| Crystal | Symmetry | System | Theory | Result | expt. |
|---|---|---|---|---|---|
| RbCaCO3F | P-6m2 | - | r2SCAN+D3(BJ) | lowest optical phonon at the zone centre (negative if imaginary) 80.15 cm⁻¹; mean electronic relative permittivity 2.404; long-wavelength refractive index (mean over directions) 1.550; birefringence (extraordinary less ordinary index) -0.112 | - |
| LuIn3GaN5 | R3m | - | PET-OMat-S (machine-learned potential) | lowest optical phonon at the zone centre (negative if imaginary) 44.82 cm⁻¹; mean lattice thermal conductivity at 300 K 33.17 W/(m K); lattice thermal conductivity across the c axis at 300 K 39.77 W/(m K); mean lattice thermal conductivity at 300 K with a single isotope of each element 33.60 W/(m K) | - |
| In4Ga2P3As3 | P3m1 | at 4 GPa | DFT (PBEsol) | lowest optical phonon at the zone centre (negative if imaginary) 27.61 cm⁻¹ | - |
| rhombohedral AlBiO₃ | R3c, rhombohedral | shear strain of +2.25% between the [11̄00] and [112̄0] directions | DFT (PBEsol) | lowest optical phonon at the zone centre (negative if imaginary) 79.72 cm⁻¹; mean electronic relative permittivity 6.210; long-wavelength refractive index (mean over directions) 2.492 | - |
| Zn₄CdS₂Te₃ | R3m, rhombohedral | under biaxial strain of +1.6% in the (101̄0) plane | DFT (PBEsol) | lowest optical phonon at the zone centre (negative if imaginary) 28.19 cm⁻¹ | - |
| Rh₃Cu | P4/mmm, tetragonal | - | DFT (PBEsol) | lowest optical phonon at the zone centre (negative if imaginary) 135.3 cm⁻¹; resistivity from phonons at 300 K (in the basal plane) 5.568 μΩ cm; resistivity from phonons at 300 K (along c) 6.972 μΩ cm; electron-phonon coupling constant λ 0.208; electrons' mean free path at 300 K 11.14 nm | - |
| vacancy-ordered double perovskite ZrCs₂Br₆ | Fm3̄m, cubic | - | r2SCAN meta-GGA | lowest optical phonon at the zone centre (negative if imaginary) 30.12 cm⁻¹; mean electronic relative permittivity 3.220; long-wavelength refractive index (mean over directions) 1.794; birefringence (extraordinary less ordinary index) 0.000 | - |
| MnPdLaGe₂ | I4̄m2, tetragonal | external pressure of 5 GPa | MACE-MPA-0 (machine-learned potential) | lowest optical phonon at the zone centre (negative if imaginary) 83.54 cm⁻¹ | - |
| Sn₂HfS₆ | R3̄, rhombohedral | external pressure of 2 GPa | HSE06+D3(BJ) | lowest optical phonon at the zone centre (negative if imaginary) 40.03 cm⁻¹ | - |
| VYO₄ | I4₁/amd, tetragonal | external pressure of 6 GPa | DFT (PBEsol) | lowest optical phonon at the zone centre (negative if imaginary) 24.46 cm⁻¹; mean lattice thermal conductivity at 300 K 5.945 W/(m K); lattice thermal conductivity across the c axis at 300 K 5.584 W/(m K); lattice thermal conductivity along the c axis at 300 K 6.665 W/(m K); mean lattice thermal conductivity at 300 K with a single isotope of each element 5.948 W/(m K) | VYO4 (I41/amd): thermal conductivity 9.5 W/(m K) (single crystal, along c, undoped, approximate literature average); VYO4 (I41/amd) at ambient pressure: thermal conductivity 12.1 W/(m K) (along c, 295 K, quasi-one-dimensional flash method), thermal conductivity 8.9 W/(m K) (in the basal plane, 295 K, quasi-one-dimensional flash method) |
| AlAgTe₂ | Pmn2₁, orthorhombic | +1.6% (100) biaxial strain, out-of-plane dimension fixed | r2SCAN meta-GGA | lowest optical phonon at the zone centre (negative if imaginary) 24.88 cm⁻¹ | - |
| ZnGa4As4S | R3m | - | r2SCAN meta-GGA | lowest optical phonon at the zone centre (negative if imaginary) 44.99 cm⁻¹ | - |
| AlSc₄N₅ | Immm, orthorhombic | - | r2SCAN meta-GGA | lowest optical phonon at the zone centre (negative if imaginary) -97.33 cm⁻¹ | - |
| Al₄Se₃S₃ | Cm, monoclinic | under uniaxial strain of +0.5% in the [001] direction | rVV10 | lowest optical phonon at the zone centre (negative if imaginary) 51.49 cm⁻¹ | - |
| MnNi3Ga2 | P-3m1 | -0.75% biaxial strain in the (0001) plane | DFT (PBEsol) | lowest optical phonon at the zone centre (negative if imaginary) 100.1 cm⁻¹ | - |
| InCuSr₂O₃S | P4/nmm, tetragonal | - | SevenNet-0 (machine-learned potential) | lowest optical phonon at the zone centre (negative if imaginary) -70.05 cm⁻¹ | - |
| AgH₄MoNSe₄ | I4̄, tetragonal | - | HSE06+D3 | lowest optical phonon at the zone centre (negative if imaginary) -162.2 cm⁻¹ | - |
| WBa₂O₅ | Pnma, orthorhombic | under uniaxial strain of +2.4% in the [100] direction | r2SCAN meta-GGA | lowest optical phonon at the zone centre (negative if imaginary) -48.89 cm⁻¹; mean electronic relative permittivity 4.177; long-wavelength refractive index (mean over directions) 2.044 | - |
| Ru₃Ti | Pm3̄m, cubic | - | GAM | lowest optical phonon at the zone centre (negative if imaginary) 170.4 cm⁻¹ | - |
| CuCdPt₂ | P4/mmm, tetragonal | - | MACE-MPA-0 (machine-learned potential) | lowest optical phonon at the zone centre (negative if imaginary) 75.49 cm⁻¹ | - |
| Hg₂Cd₄STe₅ | P3m1, trigonal | under biaxial strain of -1% in the (0001) plane | PET-OMAD-S (machine-learned potential) | lowest optical phonon at the zone centre (negative if imaginary) 14.95 cm⁻¹ | - |
| SnCu₁₀Ge | C2/m, monoclinic | external pressure of 3 GPa | DFT (PBEsol) | lowest optical phonon at the zone centre (negative if imaginary) 73.65 cm⁻¹ | - |
| MoNbN | P4/nmm, tetragonal | under biaxial strain of +2% in the (001) plane | r2SCAN meta-GGA | lowest optical phonon at the zone centre (negative if imaginary) 133.9 cm⁻¹ | - |
| BAlAs₂ | Pmm2, orthorhombic | - | PET-OMat-S+D3(BJ) (machine-learned potential) | lowest optical phonon at the zone centre (negative if imaginary) 55.87 cm⁻¹ | - |